CaFCl(11-20) surface (P6_3/mmc, #194), 3.9 Å slab
functional: HSE06@PBE
calculated minimum direct band gap: 7.424 eV

zinc-blende InSb (F-43m), (110) surface, 14.1 Å film
functional: HSE
electron affinity (EA): 3.9 eV
experiment: electron affinity = 4.59 eV (single crystal, (110) face, photoelectric threshold minus gap)

MoIr3 (Pm-3m), (111) surface, 11.1 Å film
functional: GGA-PBEsol
WF: 5.4 eV

rock-salt cadmium telluride (Fm-3m, #225)
functional: DFT-LDA
remark: doubtful: it includes the strain energy of another functional's geometry
E_form: -0.2 eV per atom
experiment: CdTe (F-43m): formation enthalpy = -24 kcal/mol (300 K)

PdNi (C2/m)
functional: GGA-PBEsol
V/N: 13 A^3/atom

Ni2PtFe(110) surface (Pmmm, #47), 8.4 Å slab
functional: r²SCAN
net spin moment: 1.2 μ_B/atom

V2WTi (Fm-3m)
functional: SevenNet-0 (machine-learned potential)
E_form: -0.1 eV per atom

In3NiPd(11-20) surface (P3m1, #156), 8.9 Å slab
functional: r²SCAN
WF: 4.4 eV

Heusler TiAlRu2 (Fm-3m), Ag substituting for Ru, 1 in 16
functional: GGA-PBE
remark: doubtful: it includes the strain energy of another functional's geometry
substitutional energy: 0.6 eV

ordered Si0.5Ge0.5(001) surface (C2/c, #15), 7.2 Å thick hydrogen-passivated film
functional: r²SCAN
surface energy referenced to the bulk and molecular H2: 0.180 J/m^2

Zn4CdS3Te2 (R3m, #160)
functional: GGA-PBE
min. optical phonon freq. at Γ (imag. as negative): 26.80 cm-1

ordered W0.5Mo0.5Te2 (Cm, #8), 2D form, layer count 2
functional: HSE06@PBE
calculated minimum direct band gap: 1.483 eV

GeSi5 (P3m1, #156), As_Ge defect (site 2 of 2), on 1 of 6 sublattice sites
functional: GGA-PBE
unit cell dimension a: 3.902 Å
c-axis lattice parameter: 19.09 Å
average nearest-neighbor distance at the 4-coordinate dopant site: 2.442 Å
change in average atomic volume: -0.171 %

NbSe2 (P63/mmc), sheet, 2 layers
functional: GGA-PBE
WF: 5.6 eV
experiment: NbSe2 (P63/mmc): work function = 5.9 eV

Cd2ZnSe2Te (P3m1, #156)
functional: Stillinger-Weber (force field)
V/N: 28 A^3/atom

Ni2CoSi6(001) surface (Immm, #71), 22.9 Å slab
functional: r²SCAN
remark: doubtful: it includes the strain energy of another functional's geometry
specific surface energy: 1.5 J/m^2

Ti2N2ClBr, neutral Cl-on-Br antisite in a sheet, 24-atom cell
functional: GGA-PBEsol
remark: doubtful
electron affinity (EA): 5.7 eV

HfTiGe2O8 (Immm), neutral Hf-on-Ge antisite, 36-atom cell
functional: PBE0
calculated largest gap near E_F: 4.207 eV
calculated ε(lowest unoccupied) − ε(highest occupied): 4.207 eV

ZnMn(110) surface (Pm-3m, #221), 6.2 Å slab
functional: GGA-PBE
DOS near E_F (about ±0.2 eV): 0.837 states/eV per atom
DOS spin polarization near E_F: -54.34 %
largest on-site spin moment: 3.350 μ_B

PbSc2(10-10) surface (P6_3/mmc, #194), 17.8 Å slab
functional: GGA-PBE
WF: 3.5 eV

Pb2ZrTiO6 (PZT 50/50) (Pmm2, #25)
functional: HSE
calculated largest gap near E_F: 3.680 eV
calculated ε(lowest unoccupied) − ε(highest occupied): 3.680 eV

Ti3HfSi3Ge (Pm, #6)
functional: DFT-LDA
DOS near E_F (about ±0.4 eV): 0.406 states/eV per atom

SnGe3Si2N8 (Pm, #6), neutral Vac_Ge defect (site 3 of 3), relative to the pure elements, supercell of 28 atoms
functional: PET-OMat-S (machine-learned potential)
defect formation enthalpy ΔH_f: 8.5 eV

Na3PS4 (sodium thiophosphate) (I-43m, #217)
functional: HSE06@PBE
calculated minimum direct band gap: 3.311 eV
experiment: Na3PS4 (P-421c): band gap = 4.05 eV (powder, UV-vis diffuse reflectance)

ordered In0.5Al0.5Sb (P-4m2, #115), neutral Sb_Al defect, in-plane strain: +1% biaxial, plane: (001), cell size: 32 atoms, μ_i = μ_i(pure element)
functional: GGA-PBEsol
defect formation enthalpy ΔH_f: 1.5 eV

Sn2CuAg3(010) surface (Immm, #71), 4.2 Å slab
functional: GGA-PBE
WF: 3.9 eV

A-type gadolinium(III) oxide(0001) surface, 6.0 Å slab
functional: GGA-PBE
ionization potential (IP): 5.9 eV

CrSi (chromium monosilicide) (P2_13, #198)
functional: SevenNet-0 (machine-learned potential)
E_form: -0.4 eV per atom
experiment: formation enthalpy = -53.3 kJ/mol (298 K, Knudsen effusion mass spectrometry)

InNi2Ti2(100) surface (P4_2/mnm, #136), 3.4 Å slab
functional: PET-OMAD-S (machine-learned potential)
specific surface energy: 2.0 J/m^2

AlGa2N3 (Imm2, #44), neutral Al_Ga defect, 30-atom simulation cell
functional: HSE06@PBE
calculated largest gap near E_F: 3.906 eV
calculated ε(lowest unoccupied) − ε(highest occupied): 3.906 eV
experiment: AlGa2N3 (alloy, P63mc): band gap = 4.09 eV (film, photoluminescence peak)

Al3Ni2 (R-3m), (0001) surface, 9.9 Å film
functional: GGA-PBEsol
average nearest-neighbor distance: 2.476 Å
extent of the slab's atomic coordinates along the surface normal: 7.622 Å
minimum distance between any two atoms: 2.475 Å

BiSb (P2/c), (001) surface, 6.4 Å film
functional: GGA-PBEsol
average nearest-neighbor distance: 2.907 Å
extent of the slab's atomic coordinates along the surface normal: 2.968 Å
minimum distance between any two atoms: 2.833 Å